Ca2TiSiO6 (space group #123) | SevenNet-l3i5 (machine-learned potential) | volume 10.5 Å³/atom; vs experimental value: Ca2TiSiO6 (Fm-3m): volume = 10.17 Å³/atom (diffraction)
SnGeO4 (space group #65) | WC | volume 11.1 Å³/atom
ZnTe (space group #194) | LDA | volume 22.5 Å³/atom; vs experimental value: ZnTe (F-43m): volume = 28.22 Å³/atom (diffraction)
Cd3MgZn2O6 (space group #157) | r2SCAN+D3(BJ)-ATM | volume 13.8 Å³/atom
BaAuFeAs2 (space group #22) | PET-OMat-S (machine-learned potential) | volume 23.2 Å³/atom
rock-salt CdS, geometry optimized from Pmmn | LDA | volume 19.2 Å³/atom; vs experimental value: CdS (F-43m): volume = 24.81 Å³/atom (diffraction)
Hf3Fe6Sn2C (space group P-3m1) | LAK | volume 14.0 Å³/atom
NiSb2 (space group Pnnm), -1.6% biaxial strain in the (010) plane | r2SCAN | volume 20.6 Å³/atom; vs experimental value: unstrained NiSb2 (Pnnm): volume = 20.95 Å³/atom (diffraction)